Calculated properties

GdLuS₃ (space group Pnma, no. 62) by DFT (r2SCAN) => V/N 23.0 Å³ per atom
Al₂CaO₆Si (space group C2, no. 5) by DFT (PBE) => V/N 10.9 Å³ per atom
hexagonal perovskite BaNiO₃ by r2SCAN+U => V/N 13.2 Å³ per atom [experiment: volume 13.20 Å³/atom (diffraction)]
KBaAs (space group P63/mmc) by r2SCAN+rVV10 => V/N 32.8 Å³ per atom
tetragonal AgGaS₂ by vdW-DF3-opt2 => V/N 21.6 Å³ per atom [experiment: volume 21.15 Å³/atom (diffraction)]
defect chalcopyrite Al₂Se₄Zn by DFT (PBE) => V/N 24.8 Å³ per atom [experiment: volume 23.58 Å³/atom (diffraction)]
Ga₂PtRh₂Y (space group Cmmm, no. 65) by DFT (r2SCAN) => V/N 17.0 Å³ per atom
Gd₂Te₃ (space group R3̄, no. 148) by r2SCAN+rVV10 => V/N 36.8 Å³ per atom
YMoI4Br2 (space group C2) by r2SCAN+rVV10 => V/N 48.2 Å³ per atom
BaCs₂EuI₆ (space group P31c, no. 159) by DFT (PBE) => V/N 58.9 Å³ per atom
CaNi₂Si₃ (space group P4mm, no. 99) by DFT (r2SCAN) => V/N 14.8 Å³ per atom
stannite Cu₂SiTe₄Zn (space group I4̄2m, no. 121) by r2SCAN+rVV10 => V/N 26.2 Å³ per atom